Computed values

| formula | space group | case | functional | remark | result | observed |
|---|---|---|---|---|---|---|
| CaF2-type NiSi2 | - | - | optPBE-vdW | without LO-TO splitting | top zone-centre optical mode 300 cm⁻¹ | - |
| stannite Cu2CdGeSe4 | I-42m | +0.8% uniaxial strain along [100] | HSE12s | - | calculated E_g^dir 1.162 eV; strain energy E_s 0.204 meV per atom; applied uniaxial stress (σ > 0 for tension) 0.357 GPa | unstrained Cu2CdGeSe4 (I-42m): band gap 1.14 eV (powder, external quantum efficiency edge) |
| Mo5Pt3 | Cmmm | - | BEEF-vdW | - | density of electronic states g(E) within roughly 0.2 eV on either side of the Fermi level 0.782 states/eV per atom | - |
| PdPtTa2 | Amm2 | - | BEEF-vdW | - | ΔH_f -0.32 eV per atom | - |
| AgAlCl6Rb2 | Fm-3m | - | SevenNet-l3i5 (machine-learned potential) | - | ΔH_f -1.55 eV per atom | - |
| Ti2NbAl3 | Cmmm | - | PET-OMAD-S (machine-learned potential) | - | ΔH_f -0.38 eV per atom | - |
| TaMo5 | Cmmm | at 15 GPa | r²SCAN+D3(BJ)-ATM | - | density of electronic states g(E) within roughly 0.2 eV on either side of the Fermi level 0.457 states/eV per atom | - |
| Au2Br5I3Tl2 | P1 | - | rVV10 | - | lowest q = 0 optical phonon frequency ν_opt (minus sign if imaginary) 22.92 cm⁻¹ | - |
| LaIrP | P63/mmc | - | WC | - | ΔH_f -1.17 eV per atom | - |
| AlB2-type B2W | - | - | DFT (PBEsol) | - | volume per atom 8.7 Å^3/atom | volume 8.03 Å³/atom (diffraction) |
| Zn2SnGeN4 | I-4 | -1% uniaxial strain along [001] | PBEsol0+SOC | - | calculated E_g^dir 2.641 eV | - |
| Ba2SrY | Cmmm | - | hybrid DFT (HSE06) | - | density of electronic states g(E) within roughly 0.2 eV on either side of the Fermi level 1.053 states/eV per atom; average band velocity magnitude at E_F 2.440 10⁵ m/s | - |
| LiHfPtGa | F-43m | - | DFT (LDA) | - | average electron effective mass 2.05 m_0 | - |
| InGa4P3As2 | Imm2 | - | GFN1-xTB (tight binding) | - | lowest q = 0 optical phonon frequency ν_opt (minus sign if imaginary) 55.75 cm⁻¹ | - |
| chalcopyrite AgInSe2 | I-42d | - | HISS+SOC | - | calculated band-gap energy 1.35 eV | band gap 1.2 eV (polycrystal, 295 K, optical transmittance) |
| AlAs2B2P | Imm2 | at 10 GPa | DFT (r2SCAN) | - | lowest q = 0 optical phonon frequency ν_opt (minus sign if imaginary) 147.4 cm⁻¹; average κ_L at 300 K 131.7 W m-1 K-1; average lattice thermal conductivity of the isotopically pure crystal at 300 K 133.0 W m-1 K-1 | - |